Computed values

TiVSn (space group P-3m1)
functional: r2SCAN
ΔEf: -0.27 eV/atom

MgRh2In (space group Fm-3m)
functional: r2SCAN
ΔEf: -0.60 eV/atom

U4Ir7Be6 (space group Im-3m)
functional: r2SCAN
ΔEf: -0.48 eV/atom

TaRuOs (space group Pnma)
functional: PBE
ΔEf: -0.21 eV/atom

Ag5Zn2Fe3O10 (space group C2/m)
functional: r2SCAN
ΔEf: -1.04 eV/atom

sodium gallium hydride (space group Cmcm)
functional: r2SCAN
ΔEf: -0.07 eV/atom

BiNi3O6 (space group Cmcm)
functional: r2SCAN+rVV10
ΔEf: -1.10 eV/atom

LiFe6PdN2 (space group Cm)
functional: r2SCAN
ΔEf: -0.16 eV/atom

cubic double perovskite Ba2CaOsO6
functional: r2SCAN
ΔEf: -2.54 eV/atom

TiNi3-type ThPd3 (space group P6_3/mmc)
functional: r2SCAN
ΔEf: -0.95 eV/atom
lab value: formation enthalpy -344 kJ/mol, or -0.892 eV per atom (give or take 0.033, by high-temperature direct synthesis calorimetry)

Na2In3Pb (space group R-3m)
functional: r2SCAN
ΔEf: -0.15 eV/atom

LuHfTaO6 (space group Cm)
functional: r2SCAN
ΔEf: -3.53 eV/atom

LaBi2NiReO9 (space group P21)
functional: r2SCAN+U
ΔEf: -2.00 eV/atom

CrReRuP (space group I-4), spin-restricted
functional: r2SCAN
ΔEf: -0.24 eV/atom

NbIr2B2 (space group Cc)
functional: PBE
ΔEf: -0.50 eV/atom

Ag2Ba9As2S7 (space group R-3m)
functional: PBE
ΔEf: -1.73 eV/atom

La4Ti3O12 (space group R-3)
functional: r2SCAN
ΔEf: -3.65 eV/atom

MnRuBr5 (space group P1)
functional: r2SCAN+U+rVV10
ΔEf: -0.70 eV/atom

Rb3AlO3 (space group C2/m)
functional: PBE
ΔEf: -1.88 eV/atom

CsLiMn2As2 (space group P4mm)
functional: r2SCAN+rVV10
ΔEf: -0.65 eV/atom

KNaO (space group C2/c)
functional: HSE06
ΔEf: -1.04 eV/atom

CsNaPtC2 (space group P3m1)
functional: r2SCAN
ΔEf: -0.05 eV/atom

europium telluride (space group P6_3/mmc)
functional: r2SCAN+D3
ΔEf: -1.77 eV/atom
lab value: EuTe (rock-salt, Fm-3m): formation enthalpy -389.9 kJ/mol (298 K)

Zn2MnPd2O8 (space group C2/m)
functional: r2SCAN+rVV10
ΔEf: -1.22 eV/atom